DFT results

A sheet of NbMoSe4 (Pmma) (2 layers) was studied in r2SCAN+D3(BJ)-ATM, where its density of states within about 0.2 eV of the Fermi level equals 0.553 states/eV per atom.
a chalcopyrite-type zinc tin phosphide(110) slab (slab thickness = 4.0 Å) was studied in HSE06@PBE, where its ionization potential equals 5.82 eV. As measured, ZnSnP2 (I-42d) has an ionisation energy of 5.2 eV.
magnesium molybdate (Cmcm) was studied in GGA-PBEsol, where its density equals 3.898 g/cm³, its mean distance to the nearest neighbour equals 1.813 Å, its lattice constant a equals 5.732 Å, its lattice constant b equals 8.617 Å, its lattice constant c equals 6.357 Å and its mean distance from Mo to its 4 nearest neighbours equals 1.772 Å.
Within DFT-LDA, a neutral Ga-on-In antisite (site 1 of 3) in In3Ga2AlN6 (Cm) (36-atom cell) is found to have a calculated widest gap near the Fermi level of 0.783 eV and a calculated gap between filled and empty levels of 0.783 eV.